[PBE0@PBE] demicheleite-(Br) (BiSBr), uniaxial [010] strain of +2.25%, laterally clamped: theoretical energy band gap = 3.15 eV [measured: unstrained BiSBr (SbSI type, Pnma): band gap 1.88 eV]
[HSE06@PBE] BaSrCa2Sn2 [Pmn21], +5.4% shear strain between [001] and [100]: theoretical energy band gap = 0.61 eV
[DFT-PBE] CuIn2Se3Br [P1], +1% uniaxial strain along [100]: theoretical energy band gap = 0.57 eV
[DFT-r2SCAN] ordered HgS0.5Te0.5 [No. 160]: theoretical energy band gap = 0.00 eV
[RPBE] bismuth niobium oxide (BiNbO4) [No. 119]: theoretical energy band gap = 1.05 eV [measured: BiNbO4 (phase not stated): band gap 3.5 eV]
[DFT-PBE] Hg2Zn2SeTe3 [No. 6], (001)-plane biaxial strain: -1%: theoretical energy band gap = 0.00 eV
[DFT-PBEsol] LiIrAu [Imma], -3.6% uniaxial strain along [100]: theoretical energy band gap = 0.00 eV
[HSE06@PBE] HfZrSiGeTe8, two-dimensional structure, uniaxially strained by +1% along a shortest lattice vector: theoretical energy band gap = 1.39 eV
[GW (G0W0@PBE)] monoclinic NaOH, uniaxial [010] strain of +1.5%: theoretical energy band gap = 5.88 eV
[DFT-HSE06] Pb4SSeTe2 [R3m], +3% biaxial strain in the (0001) plane, other dimensions held: theoretical energy band gap = 0.88 eV
[DFT-HSE06] scandium tantalum oxide (ScTaO4) [No. 115], constrained to the AlTaO4 lattice: theoretical energy band gap = 4.12 eV
[rev-vdW-DF2] Zn2AsBr [P3m1]: theoretical energy band gap = 0.00 eV
[HSE06@PBE] GeSi3C4 [P3m1], +1.5% biaxial strain in the (0001) plane, other dimensions held: theoretical energy band gap = 2.94 eV
[HSE06@PBE] ordered Cd0.5Zn0.5S [No. 160], ε_biax = -3% in the (0001) plane, all other strains zero: theoretical energy band gap = 2.33 eV
[DFT-PBE] yttrium gallium aluminum nitride (YGaAlN3) [No. 9]: theoretical energy band gap = 2.47 eV
[PW91] luzonite-type In3GaAs4 [P-43m], -1.5% uniaxial strain along [110]: theoretical energy band gap = 0.00 eV [measured: unstrained In3GaAs4 (alloy, F-43m): band gap 0.57 eV (13 K, photoluminescence)]
[DFT (LDA)] ordered Sn0.25Ge0.75O2 [No. 12], uniaxial [001] strain of -0.5%: theoretical energy band gap = 1.48 eV
[DFT-PBEsol] zinc hafnium tin oxide (Zn2HfSnO6) [No. 146], (11-20)-plane biaxial strain: -1.2%: theoretical energy band gap = 2.70 eV
[DFT (LDA)] hafnium oxide (HfO2) [No. 29]: theoretical energy band gap = 4.25 eV [measured: HfO2 (phase not stated): band gap 5.8 eV (approximate)]
[revPBE] calcium selenide (CaSe) [No. 225], constrained to the CaS lattice: theoretical energy band gap = 1.83 eV [measured: unstrained CaSe (NaCl type, Fm-3m): band gap 3.85 eV (single crystal, 2 K, indirect, X conduction band to Gamma valence band)]
[HSE06@PBE] tetragonal WO3 [No. 129], (001)-plane biaxial strain: +1.6%: theoretical energy band gap = 2.18 eV [measured: WO3 (P21/c): band gap 2.6 eV (n-type)]
[TPSS] intermetallic Hf4PtMg [No. 12]: theoretical energy band gap = 0.00 eV
[DFT-PBE] CdHgZnTe3 [P3m1], -3.6% biaxial strain in the (0001) plane: theoretical energy band gap = 0.00 eV
[MS2] anti-CdI2-type Ta2C, (0001)-plane biaxial strain: -1%: theoretical energy band gap = 0.00 eV [measured: unstrained Ta2C (P-3m1): band gap 0 eV (a metal, no gap)]
[DFT-PBEsol] intermetallic PtCd [No. 166]: theoretical energy band gap = 0.00 eV
[DFT (LDA)] scandium indium nitride (Sc5InN6) [No. 65], (001)-plane biaxial strain: -2% (remark: doubtful: the gap is so narrow that the bands may be crossed or inverted): theoretical energy band gap = 0.13 eV
[DFT-PBEsol] Ge3As4 [No. 220], ε_biax = +1.6% in the (001) plane, all other strains zero: theoretical energy band gap = 0.00 eV
[GW (G0W0@PBEsol)] ruthenium iron sulfide (RuFeS4) [No. 10]: theoretical energy band gap = 0.64 eV
[DFT-HSE06] In4SbP3 [P-43m]: theoretical energy band gap = 0.70 eV
[GW (G0W0@PBE)] scandium gallium nitride (Sc2GaN3) [No. 164]: theoretical energy band gap = 1.86 eV
[DFT-PBE] lithium niobium sulfide (LiNbS3) [No. 161]: theoretical energy band gap = 0.84 eV
[HSE06@PBE] ordered Sn0.5Si0.5O2 [No. 65]: theoretical energy band gap = 4.04 eV